Compound	Space group	Case	Theory	Remark	Result	experimental value
Sn$_{2}$Zn$_{2}$As$_{3}$Sb	#5	-2.4% biaxial strain in the (001) plane	r2SCAN	-	strain energy per atom 10.44 meV/atom; mean in-plane stress σ$_{∥}$ (positive = tensile) -2.666 GPa	-
HfTiTa8Mo2	P-1	-	HSE06	-	formation energy from the elements -0.01 eV per atom	-
Zn$_{2}$CuPd$_{3}$	#123	-	MACE-MPA-0 (machine-learned potential)	-	lowest Γ-point phonon frequency excluding acoustic modes (imaginary reported as negative) 90.75 1/cm	-
CrB-type CaSi	Cmcm	-	TPSS	-	V/N 23.7 Å³/atom	volume = 24.22 Å³/atom (diffraction)
ordered Al$_{0.5}$Sc$_{0.5}$N	#12	-3% biaxial strain in the (100) plane	PBEsol	without LO-TO splitting	highest Γ-point phonon frequency 805 1/cm	-
GeSn$_{4}$C	#8	at 1.5 GPa	LAK	-	N(E) within ~0.2 eV of E$_{F}$ 0.110 states/eV per atom	-
Al$_{2}$Au$_{2}$SeS$_{3}$	#5	on the lattice of Ag2Al2SeS3	r2SCAN	-	calculated energy gap 2.22 eV	-
Fe$_{2}$LaSi	#166	-	HSE06	doubtful	lowest Γ-point phonon frequency excluding acoustic modes (imaginary reported as negative) 54.08 1/cm	-
ZrAl$_{2}$O$_{5}$	#63	-0.5% biaxial strain in the (001) plane	r2SCAN	-	V/N 11.1 Å³/atom	-
AuNiMg$_{2}$	#225	-	PET-OMAD-S (machine-learned potential)	without LO-TO splitting	highest Γ-point phonon frequency 295 1/cm	-
Ti$_{2}$NbTaC$_{3}$	#160	on the lattice of TaNbW2C3	HSE06	-	N(E) within ~0.2 eV of E$_{F}$ 0.352 states/eV per atom	-
Ga$_{2}$Cu$_{2}$ScMg	#164	-	r2SCAN	-	calculated energy gap 0.00 eV	-
Sr2CrNbO6	C2/m	at 6 GPa	HSE12	not the ground state	magnetic moment 0.30 μB/atom	-
CuAgCaSi$_{2}$	#119	at 1.5 GPa	HSE06	-	lowest Γ-point phonon frequency excluding acoustic modes (imaginary reported as negative) 109.5 1/cm	-
InAgTiZr	#99	on the lattice of ZrTiCuIn	LDA	-	N(E) within ~0.2 eV of E$_{F}$ 0.769 states/eV per atom	-
Ni$_{4}$Hf	#87	-	HSE06	-	lowest Γ-point phonon frequency excluding acoustic modes (imaginary reported as negative) 144.5 1/cm	-
ZnMgSSe	#160	-1.5% biaxial strain in the (10-10) plane	HSEsol	-	calculated energy gap 2.59 eV	-
Ca3Sc4O9	R3	on the lattice of Sr3Sc4O9	r2SCAN	-	calculated E$_{g}$^dir 4.459 eV	-
LiNa$_{2}$As$_{9}$	#12	-	r2SCAN	-	lowest Γ-point phonon frequency excluding acoustic modes (imaginary reported as negative) -76.15 1/cm	-
PbSnZn$_{2}$Sb$_{4}$	#82	at 1.5 GPa	r2SCAN	-	lowest Γ-point phonon frequency excluding acoustic modes (imaginary reported as negative) 39.40 1/cm	-
15R-ZnS	#160	-4.5% uniaxial strain along [1-100]	r2SCAN	-	strain energy per atom 12.01 meV/atom; σ$_{uniaxial}$ (tensile > 0) -4.257 GPa	-
RbSr2Ca3	P4/mmm	-	PBEsol	-	V/N 49.6 Å³/atom	-
ZrTi2GeO8	Pmmm	-	HSE06	doubtful: it includes the strain energy of another functional's geometry	mixing enthalpy with respect to Pmmm Zr$_{3}$GeO$_{8}$ and Pmmm Ti$_{3}$GeO$_{8}$ 41.43 meV/atom	-
RuZr$_{2}$Mg$_{3}$	#123	-	r²SCAN+SOC	-	formation energy from the elements -0.17 eV per atom	-